Task: estimate the PBEsol result for HgZn₂SeTe₂ [P3m1] (-1.2% biaxial strain in the (0001) plane).
Answer: lowest optical phonon at the zone centre (negative if imaginary) 23.14 cm⁻¹

Q: What does PET-OMat-S (machine-learned potential) give for In3Cu3Sb2 [Pmm2]?
A: The lowest optical phonon at the zone centre (negative if imaginary) is 16.38 cm⁻¹.

Q: What does PBE give for Ge₃SiO₈ [P2] (+4.5% uniaxial strain along [100], other dimensions held)?
A: The lowest optical phonon at the zone centre (negative if imaginary) is 172.5 cm⁻¹, the mean electronic relative permittivity is 4.616 and the long-wavelength refractive index (mean over directions) is 2.148.

Task: estimate the PET-OMAD-S+D3(BJ) (machine-learned potential) result for sulphur [P3₂21] (+1.5% biaxial strain in the (0001) plane, other dimensions held).
Answer: lowest optical phonon at the zone centre (negative if imaginary) 38.26 cm⁻¹

Task: estimate the MACE-MPA-0 (machine-learned potential) result for Hf₃Ti₃NiAl₂ [Amm2].
Answer: lowest optical phonon at the zone centre (negative if imaginary) 70.72 cm⁻¹

Task: estimate the PBE result for a sheet of WS2 (+2% biaxial strain in its plane).
Answer: lowest optical phonon at the zone centre (negative if imaginary) 280.3 cm⁻¹

Task: estimate the PET-MAD-S 1.6 (machine-learned potential) result for Cu₂AuBi [F-43m].
Answer: lowest optical phonon at the zone centre (negative if imaginary) 47.01 cm⁻¹

Q: What does PET-MAD-S 1.6 (machine-learned potential) give for yttrium orthoaluminate [R-3c] (+1.5% biaxial strain in the (0001) plane, other dimensions held)?
A: The lowest optical phonon at the zone centre (negative if imaginary) is -46.18 cm⁻¹.

Task: estimate the PET-MAD-S 1.6 (machine-learned potential) result for a 2D sheet of MoWTe₄ (-1.5% biaxial strain in its plane).
Answer: lowest optical phonon at the zone centre (negative if imaginary) 52.19 cm⁻¹

Q: What does Tersoff (force field) give for Ge₃Si₇ [R3m]?
A: The lowest optical phonon at the zone centre (negative if imaginary) is 69.00 cm⁻¹.

Task: estimate the Stillinger-Weber (force field) result for a 2D sheet of MoSeTe (-0.75% uniaxial strain in its plane, at right angles to a shortest lattice vector).
Answer: lowest optical phonon at the zone centre (negative if imaginary) 136.4 cm⁻¹

Q: What does PBEsol give for fluorite-type lutetium dihydride (-1% biaxial strain in the (001) plane)?
A: The lowest optical phonon at the zone centre (negative if imaginary) is 1014 cm⁻¹.

Q: What does SevenNet-0 (machine-learned potential) give for LiBiO₂ [R-3m]?
A: The lowest optical phonon at the zone centre (negative if imaginary) is -169.6 cm⁻¹.

Task: estimate the GFN1-xTB (tight binding) result for In₃Al₂P₅ [R3m].
Answer: lowest optical phonon at the zone centre (negative if imaginary) 34.50 cm⁻¹

Task: estimate the PET-OMat-S (machine-learned potential) result for Ti₃VSi₈ [Amm2].
Answer: lowest optical phonon at the zone centre (negative if imaginary) 174.8 cm⁻¹

Q: What does PET-MAD-S 1.6 (machine-learned potential) give for Zn₂Sn₂P₃As [C2]?
A: The lowest optical phonon at the zone centre (negative if imaginary) is 81.82 cm⁻¹.

Q: What does MACE-MPA-0 (machine-learned potential) give for Ba₂SrZr₃O₉ [Pmm2]?
A: The lowest optical phonon at the zone centre (negative if imaginary) is 51.43 cm⁻¹.

Task: estimate the LDA result for Cd₂PI [P3m1] (+2% uniaxial strain along [11-20]).
Answer: lowest optical phonon at the zone centre (negative if imaginary) 27.82 cm⁻¹

Q: What does PET-OMat-S (machine-learned potential) give for rock-salt lanthanum phosphide [Fm-3m] (+1.2% biaxial strain in the (001) plane)?
A: The lowest optical phonon at the zone centre (negative if imaginary) is 122.3 cm⁻¹.

Task: estimate the r²SCAN+D3(BJ) result for GeTiO₄ [P6₃mc].
Answer: lowest optical phonon at the zone centre (negative if imaginary) -65.70 cm⁻¹, mean electronic relative permittivity 2.513, long-wavelength refractive index (mean over directions) 1.585 and birefringence (extraordinary less ordinary index) 0.003

Task: estimate the PET-OMat-S (machine-learned potential) result for CsK [Pm-3m] (-3% biaxial strain in the (001) plane, other dimensions held).
Answer: lowest optical phonon at the zone centre (negative if imaginary) 62.32 cm⁻¹

Q: What does LDA give for cubic strontium titanium oxide (-1% uniaxial strain along [001])?
A: The lowest optical phonon at the zone centre (negative if imaginary) is -59.62 cm⁻¹ and the mean electronic relative permittivity is 6.313.
In the lab, unstrained SrTiO3 (cubic perovskite, Pm-3m) shows an electronic permittivity of 5.1 (single crystal, ellipsometry).

Task: estimate the PET-OMAD-S (machine-learned potential) result for 4H-Ge [P63/mmc] (+2% biaxial strain in the (0001) plane).
Answer: lowest optical phonon at the zone centre (negative if imaginary) 49.92 cm⁻¹

Task: estimate the PBEsol result for SiGeO4 [I41md] (+2% uniaxial strain along [001]).
Answer: lowest optical phonon at the zone centre (negative if imaginary) 189.3 cm⁻¹

Q: What does rigid-ion Morse (force field) give for cubic perovskite BZO (at 3 GPa)?
A: The lowest optical phonon at the zone centre (negative if imaginary) is 138.6 cm⁻¹.

Task: estimate the LDA result for TiHfO₄ [F-43m] (on the lattice of GeHfO4).
Answer: lowest optical phonon at the zone centre (negative if imaginary) -148.8 cm⁻¹, mean electronic relative permittivity 2.732, long-wavelength refractive index (mean over directions) 1.653 and birefringence (extraordinary less ordinary index) 0.000
In experiments on TiHfO4 (orthorhombic, Pbcn), the refractive index is 2.2 (film, at 550 nm, annealed, XPS Hf:Ti 0.38:0.62).

Q: What does PET-MAD-S 1.6 (machine-learned potential) give for ScInN₂ [R-3m]?
A: The lowest optical phonon at the zone centre (negative if imaginary) is 155.4 cm⁻¹.

Task: estimate the PET-OMAD-S (machine-learned potential) result for CuAu-ordered Ga2PAs [P-4m2].
Answer: lowest optical phonon at the zone centre (negative if imaginary) 83.53 cm⁻¹

Q: What does SevenNet-l3i5 (machine-learned potential) give for hexagonal close-packed titanium?
A: The lowest optical phonon at the zone centre (negative if imaginary) is 89.28 cm⁻¹.

Q: What does PBE give for WMo [Cmme] (-2% biaxial strain in the (010) plane)?
A: The lowest optical phonon at the zone centre (negative if imaginary) is 107.9 cm⁻¹.

Task: estimate the SevenNet-l3i5 (machine-learned potential) result for LiAgCl₂ [R-3m] (-1.6% uniaxial strain along [1-100]).
Answer: lowest optical phonon at the zone centre (negative if imaginary) 63.25 cm⁻¹

Q: What does SevenNet-l3i5+D3(BJ) (machine-learned potential) give for lanthanum yttrium oxide [P3m1] (-1% biaxial strain in the (10-10) plane)?
A: The lowest optical phonon at the zone centre (negative if imaginary) is 114.0 cm⁻¹.